* Bi2ZnB2O7 (Pba2): AM05 lattice constant a 10.829 Å, cell length b 11.003 Å, c lattice constant 4.907 Å [measured: a = 10.823, b = 11.016, c = 4.884 Å (293 K, diffraction, on the paper's own axes)]
* cubic SrCl2: PBE0 E_f -2.70 eV atom⁻¹ [measured: formation enthalpy = -833.85 kJ/mol (298.15 K)]
* chernovite (YAsO4): r2SCAN lattice constant a 7.065 Å, c lattice constant 6.303 Å [measured: a = 7.039, c = 6.272 Å (chernovite, single crystal)]
* DyCuGe (P63mc): r²SCAN0 Debye temp. 328 K
* red bronze KMo3O9 (C2/m), on the r2SCAN+U structure: PBE0 calculated minimum vertical gap between the valence and conduction bands 1.66 eV
* C14 ScOs2: PBEsol magnetic moment per atom 0.00 μB per atom
* Ga4SnSe7 (Pc), on the r2SCAN+rVV10 structure: an optimally tuned hybrid with spin-orbit coupling calculated band gap Eg 3.02 eV [measured: band gap = 2.55 eV]
* alpha-AgGaO2 (R-3m): r2SCAN stiffness matrix element C44 13.6 GPa, stiffness matrix element C66 81.0 GPa